First-principles data

We ran r²SCAN on Ba2PbSiSe6 (space group C2) and found that its mean atomic volume is 32 Å^3/atom.
Measurements on SnSe2 (P-3m1) find a volume of 25.64 Å³/atom (diffraction). When tin diselenide (space group R-3m, rhombohedral) is calculated with BEEF-vdW, the mean atomic volume is 30 Å^3/atom.
In experiments on unstrained Ni2SiO4 (Fd-3m), the volume is 9.30 Å³/atom (296 K, diffraction). We ran r2SCAN+rVV10 on Ni2SiO4 (space group Fd-3m) (+0.8% biaxial strain in the (110) plane) and found that its mean atomic volume is 9 Å^3/atom.
We ran PBEsol on Al2Ga2P2BiSb (space group Pmm2, orthorhombic) and found that its mean atomic volume is 25 Å^3/atom.
We ran MS-PBEl on Mg4LaY (space group F-43m, cubic) (-3% (110) biaxial strain) and found that its mean atomic volume is 26 Å^3/atom.
We ran SOGGA11 on Ti3TaIn2 (space group P4/mmm, tetragonal) (at a pressure of 10 GPa) and found that its mean atomic volume is 18 Å^3/atom.
We ran r²SCAN on manganese disilicide (space group P4/mmm, tetragonal) and found that its mean atomic volume is 13 Å^3/atom.
We ran vdW-DF3-opt2 on Al6P2AsSb3 (space group P3m1, trigonal) and found that its mean atomic volume is 25 Å^3/atom.